Calculated properties

Calculations on tetragonal LaC2 (space group I4/mmm) with DFT (PBE) yield a volume of 17.1 Å³ per atom. As measured, it has a volume of 16.95 Å³/atom (diffraction).
With DFT (PBE), we obtain for InGaS₃ (indium gallium sulfide) (space group R32, No. 155) a volume of 20.8 Å³ per atom.
Calculations on Ti₃Co₃SiGe₂ (space group P6̄, No. 174) with PET-OMat-S (machine-learned potential) yield a volume of 13.5 Å³ per atom.
Calculations on CaPbSnHfO6 (space group Pmm2) with DFT (PBEsol) yield a volume of 13.7 Å³ per atom.
Calculations on In₄Al₂B₂SbAs₇ (space group Amm2, No. 38) with MACE-MPA-0 (machine-learned potential) yield a volume of 24.5 Å³ per atom.
Calculations on Co2PtPd (space group Pmmm) with EAM (force field) yield a volume of 13.0 Å³ per atom.
With DFT (PBE), we obtain for CuAl2-type CrSb₂ a volume of 20.4 Å³ per atom. In the lab, CrSb2 (Pnnm) shows a volume of 22.59 Å³/atom (diffraction).
Calculations on Mg4ZnO5 (space group C2/m) with DFT (PBEsol) yield a volume of 9.4 Å³ per atom.
With MACE-MPA-0 (machine-learned potential), we obtain for Hf₂SnGeO₈ (space group Immm, No. 71) a volume of 11.9 Å³ per atom.
Calculations on SnGeN₂ (space group Ima2, No. 46) with PET-OMat-S (machine-learned potential) yield a volume of 14.4 Å³ per atom.
With DFT (PBEsol), we obtain for B2 CoFe (space group Pm3̄m, No. 221) a volume of 11.0 Å³ per atom. Measurements on it find a volume of 11.66 Å³/atom (diffraction).
Calculations on W₂Mo₂SeTe₇ (space group Pm, No. 6) with rev-vdW-DF2 yield a volume of 24.8 Å³ per atom.
Calculations on InGaAlP₃ (indium gallium aluminum phosphide) (space group Imm2, No. 44) with MACE-MPA-0 (machine-learned potential) yield a volume of 22.7 Å³ per atom.
With DFT (PBEsol), we obtain for Zr2NbCN2 (space group Imm2) a volume of 11.6 Å³ per atom.
With DFT (PBE), we obtain for CdSnSb2 (space group R3m) a volume of 36.3 Å³ per atom.
Calculations on Na2Bi2SeS3 (space group Imm2) with DFT (LDA) yield a volume of 22.9 Å³ per atom.
Calculations on LiTaO₃ (lithium tantalum oxide) (space group C2/m, No. 12) with MACE-MPA-0 (machine-learned potential) yield a volume of 12.5 Å³ per atom. Experiment gives LiTaO3 (R3c) a volume of 10.57 Å³/atom (293 K, diffraction).
Calculations on barringerite (Fe₂P) with PET-OMat-S (machine-learned potential) yield a volume of 11.0 Å³ per atom. When Fe2P (P-62m) is measured, the volume is 11.42 Å³/atom (85 K, diffraction).
Calculations on C49 TiSi₂ with DFT (PBE) yield a volume of 14.5 Å³ per atom. As measured, TiSi2 (Fddd) has a volume of 14.14 Å³/atom (diffraction).
With DFT (r2SCAN), we obtain for Ti₃MoN₂ (titanium molybdenum nitride) (space group C2, No. 5) a volume of 12.5 Å³ per atom.
Calculations on HfGeSn₄N₈ (space group Pm, No. 6) with DFT (r2SCAN) yield a volume of 15.9 Å³ per atom.
Calculations on Ge3CSi4O16 (space group C2) with DFT (r2SCAN) yield a volume of 13.3 Å³ per atom.
Calculations on anatase-type ZrO2 (space group I41/amd) with optB88-vdW yield a volume of 14.6 Å³ per atom. In experiments on ZrO2 (P21/c), the volume is 11.72 Å³/atom (diffraction).
Calculations on AuCu3-type YIn₃ (space group Pm3̄m, No. 221) with PET-MAD-S 1.6 (machine-learned potential) yield a volume of 24.5 Å³ per atom. When it is measured, the volume is 24.33 Å³/atom (diffraction).